First-principles data

Crystal & Symmetry & Case & experiment & Method & Remark & Formation enthalpy [eV atom⁻¹] \\
\hline
CaAg2SnS4 & I222 & - & - & HSE06 & - & -0.76 \\
LaAuCu2 & R3m & - & - & r2SCAN & - & -0.38 \\
BaAg2TlSe4 & I-42m & - & - & MS0 & - & -0.68 \\
SrAgAs & P63/mmc & - & - & PBEsol & - & -0.80 \\
Y4SeO2 & R-3m & - & - & r2SCAN & - & -2.25 \\
Pd2AlPb3 & Fmm2 & - & - & PET-OMAD-S (machine-learned potential) & - & -0.21 \\
Ni2Fe2Co2Pd & Pm & Pm ordering, 42% unlike pairs & - & r2SCAN & doubtful: it includes the strain energy of another functional's geometry & 0.05 \\
Au8InSn2 & C2/m & - & - & mBEEF & doubtful: it includes the strain energy of another functional's geometry & -0.07 \\
Fe3Co3PdNi5 & Pmm2 & - & - & r2SCAN & doubtful: it includes the strain energy of another functional's geometry & -0.08 \\
Cu2MgGeSe4 & I-4 & - & - & LDA & doubtful: it includes the strain energy of another functional's geometry & -0.44 \\
BaSrCa2Se8 & P422 & - & - & SevenNet-l3i5 (machine-learned potential) & - & -1.33 \\
Mg3Sn2S2Te3 & R3m & - & - & LDA & - & -0.80 \\
Sn3Ge5Se8 & Cm & - & - & r²SCAN-L & doubtful: it includes the strain energy of another functional's geometry & -0.24 \\
Pt2Ni3B2 & C2/m & - & - & MACE-MPA-0 (machine-learned potential) & - & -0.24 \\
Hf2Rh2GaAl & P-6m2 & - & - & MACE-MPA-0 (machine-learned potential) & - & -0.77 \\
AgAuS & C2/c & - & - & optB88-vdW & doubtful: it includes the strain energy of another functional's geometry & -0.01 \\
Nb3Cr & Immm & - & - & HSE06 & - & 0.30 \\
K2Ag2CuPdS4 & Cm & - & - & BEEF-vdW & doubtful: it includes the strain energy of another functional's geometry & -0.47 \\
GeSn5N8 & F-43m & - & - & PET-OMAD-S (machine-learned potential) & - & 0.06 \\
HfSe2I2 & P-1 & - & - & vdW-DF3-opt1 & doubtful: it includes the strain energy of another functional's geometry & -1.05 \\
infinite-layer LaNiO2 & - & - & - & PBEsol & - & -2.23 \\
SnSi5 & P3m1 & - & - & LDA & doubtful: it includes the strain energy of another functional's geometry & 0.11 \\
HfAsO4F & C2/m & - & - & HSE06 & - & -2.57 \\
Heusler MnCo2Sn & - & - & formation enthalpy -62.41 kJ/mol (powder, 298 K, high-temperature direct synthesis calorimetry) & RPA@PBEsol & doubtful: it includes the strain energy of another functional's geometry & -0.16 \\